Calculations on hexagonal ReSSe [P6_3mc] with optB88-vdW yield a DOS near EF (about ±0.2 eV) of 0.930 states/eV per atom.
Calculations on tetragonal PdCoFe2 [P4/mmm] with WC yield a DOS near EF (about ±0.2 eV) of 0.967 states/eV per atom, an average electron speed at the Fermi level of 3.612 10⁵ m/s, an electron spin polarization in an energy window around EF of -61.90 % and a maximum atom-resolved spin moment of 2.736 Bohr magnetons.
With DFT-PBEsol, we obtain for L1₁-ordered CuPt a DOS near EF (about ±0.2 eV) of 0.419 states/eV per atom and an average electron speed at the Fermi level of 7.483 10⁵ m/s.
With MS2, we obtain for Pb2NbSnSe6 [P4/mmm] a DOS near EF (about ±0.2 eV) of 0.240 states/eV per atom.
With DFT-r2SCAN, we obtain for YAl2Ge2 [P-3m1] a DOS near EF (about ±0.2 eV) of 0.292 states/eV per atom.
Calculations on rhombohedral Ni3CoSi4 [R3] with DFT-PBE yield a DOS near EF (about ±0.2 eV) of 0.310 states/eV per atom.
Calculations on cubic SnMg2 [Fm-3m] (keeping the Mg2Ge lattice) with DFT-PBEsol (remark: doubtful) yield a DOS near EF (about ±0.2 eV) of 0.065 states/eV per atom.
Calculations on Ag2Cu2Al [Immm] (+2.4% biaxial strain in the (100) plane) with DFT-PBE yield a DOS near EF (about ±0.2 eV) of 0.270 states/eV per atom, a strain-induced change in total energy of 6.699 meV per atom and a direction-averaged in-plane stress σip (positive for tension) of 3.117 GPa.
With DFT-PBEsol, we obtain for L12 Zn3Mn (remark: not the ground state) a DOS near EF (about ±0.2 eV) of 0.584 states/eV per atom, an average electron speed at the Fermi level of 4.840 10⁵ m/s, an electron spin polarization in an energy window around EF of -28.03 % and a maximum atom-resolved spin moment of 2.852 Bohr magnetons. When Zn3Mn (α) is measured, the ordered moment is 2.5 μB (for Mn, neutron diffraction).
Calculations on tetragonal MnKP [P4/nmm] (at p = 2 GPa) with DFT-PBE (remark: not the ground state) yield a DOS near EF (about ±0.2 eV) of 0.720 states/eV per atom, an electron spin polarization in an energy window around EF of -31.30 % and a maximum atom-resolved spin moment of 1.721 Bohr magnetons. In the lab, MnKP (P4/nmm) at ambient pressure shows an ordered moment of 3.96 μB (powder, for Mn, 12 K, neutron diffraction).
Calculations on ScTaV2Re2 [Imm2] (+1.12% shear strain between [001] and [010]) with DFT-PBEsol yield a DOS near EF (about ±0.2 eV) of 0.458 states/eV per atom, a strain-induced change in total energy of 0.577 meV per atom and a τ_shear of 1.044 GPa.
Calculations on trigonal InBNSb [P3m1] (ε_biax = +2.4% in the (0001) plane) with DFT-r2SCAN yield a DOS near EF (about ±0.2 eV) of 0.120 states/eV per atom, a strain-induced change in total energy of 13.41 meV per atom and a direction-averaged in-plane stress σip (positive for tension) of 4.992 GPa.
Calculations on β′-RuTa (ε_biax = +1% in the (001) plane) with DFT-PBEsol yield a DOS near EF (about ±0.2 eV) of 1.038 states/eV per atom and an average electron speed at the Fermi level of 4.615 10⁵ m/s.
Calculations on tetragonal AuCs2PCl6 [P4/mmm] with PBEsol+D3(BJ) (remark: doubtful: the k-mesh, or the interpolation on it, may be too coarse) yield a DOS near EF (about ±0.2 eV) of 0.132 states/eV per atom.
Calculations on rhombohedral RuV2CoO6 [R3] (ε_biax = +1% in the (0001) plane) with DFT-r2SCAN (remark: doubtful: the run may have ended in a false, metastable or unconverged electronic or spin state) yield a DOS near EF (about ±0.2 eV) of 0.732 states/eV per atom, an electron spin polarization in an energy window around EF of 31.63 %, a maximum atom-resolved spin moment of 1.719 Bohr magnetons, a strain-induced change in total energy of 25.75 meV per atom and a direction-averaged in-plane stress σip (positive for tension) of 3.143 GPa.
With revPBE, we obtain for trigonal InAg [P3m1] (ε_[0001] = +1.6%, uniaxial) (remark: doubtful) a DOS near EF (about ±0.2 eV) of 0.330 states/eV per atom.